Calculated properties

Task: estimate the r2SCAN meta-GGA result for Ag2AsS2 [Pc].
Answer: cell volume per atom 21.5 Å^3/atom
Measurements on Ag2AsS2 (Pc) find a volume of 21.05 Å³/atom (diffraction).

Task: estimate the r2SCAN meta-GGA result for tetragonal Y₂MgPt₄Ga₃ [P4̄m2, tetragonal].
Answer: K0 132 GPa

Q: What does r2SCAN meta-GGA give for hexagonal YPt₂Ga₃ [P6/mmm, hexagonal]?
A: The Y 4d orbital occupancy per atom is 2.0, the EF-referenced center of mass of the occupied Y 4d partial DOS is -2.72 eV, the Pt 5d orbital occupancy per atom is 9.0, the EF-referenced center of mass of the occupied Pt 5d partial DOS is -3.86 eV, the Ga 4s orbital occupancy per atom is 1.0 and the EF-referenced center of mass of the occupied Ga 4s partial DOS is -7.64 eV.

Task: estimate the r2SCAN meta-GGA result for Sr3Ag2Fe2O5Se2 [I4/mmm].
Answer: K/G 2.04, longitudinal sound velocity vL 5.01 km/s, vt 2.72 km/s, mean sound speed 3.04 km/s, Debye temperature θD 358 K and κ_min 0.91 W m-1 K-1